{"formula": "Ga₇P₃As₄", "sg": "R3m", "xc": "GGA-PBEsol", "atomic volume [Å³/atom]": 21.5}
{"formula": "Ni₂CuIn₃", "sg": "Cmmm", "xc": "optB88-vdW", "atomic volume [Å³/atom]": 18.0}
{"formula": "rock-salt scandium(III) nitride", "case": "+3% strain applied along the [111] axis", "xc": "SCAN", "atomic volume [Å³/atom]": 11.6, "experimental value": "unstrained ScN (Fm-3m): volume 10.94 Å³/atom (diffraction)"}
{"formula": "ZrVGa", "sg": "I4/mmm", "xc": "PET-OMat-S (machine-learned potential)", "atomic volume [Å³/atom]": 17.4}